At the DFT-PBEsol level, Ag₄TiS₄(100) in I4̄2m (11.8-Å-thick slab) shows a surface energy σ of 0.54 J/m².
According to hybrid DFT (HSE06), Hg₂ZnTe₃(010) in Imm2 (13.7-Å-thick slab) has a calculated energy band gap of 1.19 eV.
Experiment gives WS2 (P63/mmc) a smallest direct gap of 1.97 eV (roughly, as the A exciton's energy, at an unstated temperature, by spectroscopic ellipsometry, on exfoliated multilayer flakes). According to PBE+D3(BJ), a freestanding sheet of tungsten(IV) sulfide (WS₂) in P6₃/mmc (1L) has a calculated minimum direct energy gap of 1.926 eV.
At the DFT (r2SCAN) level, HfTi2N3 in P2/m (remark: doubtful: it includes the strain energy of another functional's geometry) shows an enthalpy of formation of -1.95 eV/atom.
At the SevenNet-0 (machine-learned potential) level, Ca₃SnTa₄O₁₄ in R3̄m (remark: doubtful: the cell and its end members may not have kept one structure) shows a ΔE_mix vs. Fd3̄m Ca₂Ta₂O₇ and Fd3̄m Sn₂Ta₂O₇ of -4.636 meV atom⁻¹.
Measurements on Pb0.8Sn0.2Se (alloy, Fm-3m) find a highest zone-centre phonon of 49 cm⁻¹ (film, 300 K, infrared reflectance). According to MACE-MPA-0 (machine-learned potential), Pb₄SnSe₅ in I4/mmm (remark: without LO-TO splitting) has a highest Γ-point phonon frequency of 162 cm-1.
According to DFT (r2SCAN), ordered TiGa₀.₅Al₀.₅(110) in Pmmm (9.3-Å-thick slab) has a D(E) averaged from about 0.2 eV below to about 0.2 eV above EF of 0.981 states/eV per atom.
According to r2SCAN+rVV10, ordered InAs₀.₅P₀.₅ in P3m1 has a bulk modulus B of 65 GPa.
At the hybrid DFT (HSE06) level, the (11-20) surface of In2AlP3 in P3m1 (4.1 Å film) shows an ionisation energy of 6.07 eV.
According to DFT (LDA), WAl₅(101̄0) in P6₃22 (12.8-Å-thick slab) has a D(E) averaged from about 0.2 eV below to about 0.2 eV above EF of 0.358 states/eV per atom.
According to DFT-PBE, HfPdSi(001) in Pnma (15.2-Å-thick slab) has a surface energy σ of 2.33 J/m².
At the DFT (r2SCAN) level, B2 nickel monoaluminide shows a D(E) averaged from about 0.2 eV below to about 0.2 eV above EF of 0.412 states/eV per atom and a ⟨vF⟩ of 7.100 10⁵ m/s.
At the DFT (r2SCAN) level, a neutral S vacancy (6-fold site) in Nb3S4 in P63/m (28-atom cell) shows a D(E) averaged from about 0.4 eV below to about 0.4 eV above EF of 0.465 states/eV per atom.
According to hybrid DFT (HSE06), TlAgAl₂F₈ in I4/mmm (remark: doubtful: it includes the strain energy of another functional's geometry) has a ΔE_mix vs. P4/mmm TlAlF₄ and P4/mmm AgAlF₄ of 0.166 meV atom⁻¹.
According to DFT-PBEsol, CoNiGeSi(001) in P2₁ (4.5-Å-thick slab) has a D(E) averaged from about 0.2 eV below to about 0.2 eV above EF of 0.728 states/eV per atom.
According to AM05, a neutral Co interstitial in fluorite-type CoSi2 in Fm-3m (24-atom cell, Si-rich) (remark: doubtful: it includes the strain energy of another functional's geometry) has a defect formation energy of 1.12 eV.